When CsKNa2Te2 in P4mm is calculated with PET-OMat-S (machine-learned potential) (remark: without LO-TO splitting), the highest Γ-point phonon frequency is 171 1/cm. We ran RPA@r2SCAN on wurtzite boron phosphide and found that its energy difference ΔE with respect to the zincblende phase is 15.39 meV/atom. We ran HSE06 on Zn2SnSiSbP3 in P1 and found that its cell volume per atom is 22.8 Å3/atom. Experiment gives unstrained BiCuSeO (tetragonal ZrCuSiAs type, P4/nmm) a band gap of 0.8 eV (powder, 300 K, UV-Vis diffuse reflectance). We ran optB88-vdW on BiCuSeO in P4/nmm (+1.5% biaxial strain in the (001) plane) and found that its calculated band-gap energy is 0.20 eV. We ran AM05 on Ag2SnH6 in Fm-3m (remark: doubtful: it includes the strain energy of another functional's geometry) and found that its E_f is 0.75 eV per atom. When vanadium monosulfide (VS) in P-6m2 (on the lattice of NbS) is calculated with r²SCAN, the mean NN distance is 2.524 Å and the average distance from the V site to its 6 nearest neighbors is 2.524 Å. We ran SCAN+rVV10 on WPt3In2 in P4/mmm and found that its E_f is -0.33 eV per atom. When Sr2SnO2S2 in C2/m is calculated with WC (remark: doubtful: it includes the strain energy of another functional's geometry), the E_f is -1.98 eV per atom. When Rb2CsKAg4Te4 in C2/m is calculated with PBEsol (remark: without LO-TO splitting), the highest Γ-point phonon frequency is 153 1/cm. When PtNiTe4 in P2/m is calculated with r2SCAN+D3(BJ), the mass per unit volume is 8.934 g/cm^3, the mean NN distance is 2.615 Å, the a is 5.264 Å, the unit-cell parameter b is 3.944 Å, the unit-cell parameter c is 6.841 Å and the ∠(a, c) of the conventional cell is 90.29 °. When CaPd2Sn in R-3m (+4.5% uniaxial strain along [1-100], other dimensions held) is calculated with r²SCAN, the mean NN distance is 2.764 Å, the minimum first-shell distance around Sn is 2.735 Å and the distance from Sn to its farthest first-shell neighbor is 2.820 Å. When ZrFe4Au in F-43m (-0.5% biaxial strain in the (001) plane) is calculated with PBEsol, the total magnetic moment per atom is 1.24 Bohr magnetons per atom. We ran LAK on Hf4AlN2Te in P-6m2 and found that its calculated band-gap energy is 0.00 eV. We ran HSE06 on RbCs4F5 in C2/m (remark: doubtful) and found that its mh* (harmonic average over directions) is 2.307 m_0. We ran r²SCAN on MgIn2PbCl6 in R3 and found that its mh* (harmonic average over directions) is 2.511 m_0, its second-order elastic constant C11 is 30.40 GPa, its second-order elastic constant C12 is 40.10 GPa, its second-order elastic constant C13 is 18.44 GPa and its second-order elastic constant C33 is 13.17 GPa. When V4CN3 in Pmm2 is calculated with r²SCAN, the electron-phonon coupling strength λ is 0.347 and the electron mean free path (EMFP) at 300 K is 4.118 nm. When LiAuO2 in Cmcm is calculated with HSE06, the calculated band-gap energy is 2.81 eV. When Ga2Al3P5 in Imm2 is calculated with PBEsol, the E_f is -0.50 eV per atom. We ran r²SCAN on BaIrGe in P4/nmm (+1.5% biaxial strain in the (001) plane) (remark: doubtful: it relaxed to a cell whose proportions differ from the given one's by over 8%) and found that its cell volume per atom is 30.0 Å3/atom. When Hf2NbAu in P4/mmm is calculated with PBEsol, the second-order elastic constant C13 is 125.8 GPa, the second-order elastic constant C33 is 170.5 GPa, the second-order elastic constant C44 is 74.64 GPa and the νH is 0.381. When Ta2AsP in Pmc21 is calculated with r²SCAN, the mass per unit volume is 11.43 g/cm^3, the mean NN distance is 2.523 Å, the a is 3.449 Å, the unit-cell parameter b is 6.425 Å, the unit-cell parameter c is 6.136 Å and the average distance from the Ta site to its 6 nearest neighbors is 2.624 Å. When NaGaBr3 in C2/m is calculated with r²SCAN (remark: without LO-TO splitting), the highest Γ-point phonon frequency is 314 1/cm. When Ti2MoAl in P4/mmm is calculated with MS2, the cell volume per atom is 16.0 Å3/atom. We ran PBEsol on InAlPAs in Pmc21 and found that its lowest Γ-point phonon frequency excluding acoustic modes (imaginary reported as negative) is 42.85 1/cm, its orientation-averaged phonon thermal conductivity at 300 K is 18.51 W/m-K and its directionally averaged lattice thermal conductivity at 300 K without isotope scattering is 18.54 W/m-K.